Crystal  Symmetry  observed  Theory  Mean atomic volume [Å³ per atom]
aluminum telluride  Cmc2₁, #36  -  r²SCAN  32.4
ZnSi₇P₂  I4̄m2, #119  -  HSE  19.8
AuTa₃O₈  Ibam, #72  -  r²SCAN  11.4
YTaRu4Ge2  P4/mmm  -  r²SCAN  15.3
Cu4B4TeSe7  P1  -  HSE  17.6
Zn3(PO4)2  C2/c  volume = 12.80 Å³/atom (diffraction)  HSE  14.2
Zr₃TaNi₂  Fd3̄m, #227  -  r²SCAN  17.8
NaCo₂As₂  I4/mmm, #139  -  r²SCAN  16.9
La₃Os  Pnma, #62  -  r²SCAN  31.4
Hf₂Ir  Fd3̄m, #227  -  r²SCAN  19.6
Ta₂Ru₄CdGe  I4₁/amd, #141  -  r²SCAN+rVV10  15.0
HfTa₂Nb₅  R3̄m, #166  -  r²SCAN  18.5